Nd3MnBi5 (P63/mcm): theory against experiment

Volume
- calculated, r2SCAN+rVV10: 28.67 Å³/atom
- calculated, DFT (PBEsol): 27.67 Å³/atom
- calculated, DFT (PBE): 29.34 Å³/atom
- lab: 28.09 Å³/atom (193 K, diffraction)

Lattice constant a
- calculated, DFT (PBE): 9.641 Å
- lab: 9.544 Å (193 K, X-ray diffraction)

Lattice constant c
- calculated, DFT (PBE): 6.562 Å
- lab: 6.409 Å (193 K, X-ray diffraction)